DFT results

We ran DFT (PBEsol) on PbCdSn2Se4 (Cccm) and found that its volume is 26 Å³/atom. When FeBi2F8 (C2/m) is calculated with r2SCAN meta-GGA, the volume is 15 Å³/atom. We ran DFT (PBEsol) on Ga2NbPO8 (P-4) and found that its volume is 18 Å³/atom. When Ca3MgIn4 (P4/mmm) is calculated with r2SCAN+D3(BJ), the volume is 26 Å³/atom. When Ag5Al3 (R3m) is calculated with DFT (PBEsol), the volume is 16 Å³/atom. We ran DFT (PBEsol) on SnPbSb2O4Cl2 (Amm2) and found that its volume is 18 Å³/atom. When GaAl3N2As2 (P1) is calculated with r2SCAN meta-GGA, the volume is 16 Å³/atom. When Ba2AgPd3Zn4 (C222) is calculated with DFT (PBEsol), the volume is 21 Å³/atom. We ran MACE-MPA-0 (machine-learned potential) on Ca2Ni4AlGa3 (C222) and found that its volume is 17 Å³/atom. We ran r2SCAN meta-GGA on SrRuO3 (R-3m) and found that its volume is 13 Å³/atom. In the lab, SrRuO3 (Pnma) shows a volume of 12.08 Å³/atom (diffraction). When Ni4Cu2Ag2In3Sn (Imm2) is calculated with r2SCAN meta-GGA, the volume is 17 Å³/atom. We ran PET-OMat-S (machine-learned potential) on FeCo2Ni (R3m) and found that its volume is 11 Å³/atom. We ran SevenNet-0 (machine-learned potential) on NiGe4 (P4/nbm) and found that its volume is 18 Å³/atom. We ran rVV10 on SnAs (R3m) and found that its volume is 30 Å³/atom. When ZrIr2Co (C2/m) is calculated with PET-OMat-S (machine-learned potential), the volume is 15 Å³/atom. We ran PET-MAD-S 1.6 (machine-learned potential) on Sr3AsBi (Pmmn) and found that its volume is 37 Å³/atom. We ran SG4 on HfNbN (P4/nmm) and found that its volume is 14 Å³/atom. When ZnCuCr4Se8 (F-43m) is calculated with DFT-LDA, the volume is 19 Å³/atom. We ran PET-OMat-S (machine-learned potential) on CrMoCN (P-3m1) and found that its volume is 9 Å³/atom. When Cu3AgCd2Ge2S4Se4 (C2) is calculated with PET-OMat-S (machine-learned potential), the volume is 23 Å³/atom. When fcc Pd is calculated with optB88-vdW, the volume is 15 Å³/atom. As measured, it has a volume of 14.75 Å³/atom (diffraction). When CaAl2Se2Te2 (Cccm) is calculated with HSE06 hybrid DFT, the volume is 29 Å³/atom. When ordered AlAs0.5Sb0.5 (Pmc21) is calculated with optB88-vdW, the volume is 27 Å³/atom. When Hf4ZnGa (P4/mcc) is calculated with DFT (PBEsol), the volume is 19 Å³/atom.